According to GGA-PBEsol, ordered Mg0.5Zn0.5Al2O4 [F-43m, no. 216] has an E_form of -2.92 eV per atom. According to GGA-PBEsol, beta-SrSi2 [I41/amd, no. 141] has a cell volume per atom of 22.1 Å3/atom. Measurements on it find a volume of 22.63 Å³/atom (diffraction). According to PET-OMAD-S (machine-learned potential), Ca2Pb [Fm-3m, no. 225] (remark: without LO-TO splitting) has a top zone-centre optical mode of 156 1/cm. At the PET-OMAD-S (machine-learned potential) level, LuAuGe [P63mc, no. 186] shows a cell volume per atom of 19.5 Å3/atom. As measured, it has a volume of 19.68 Å³/atom (diffraction).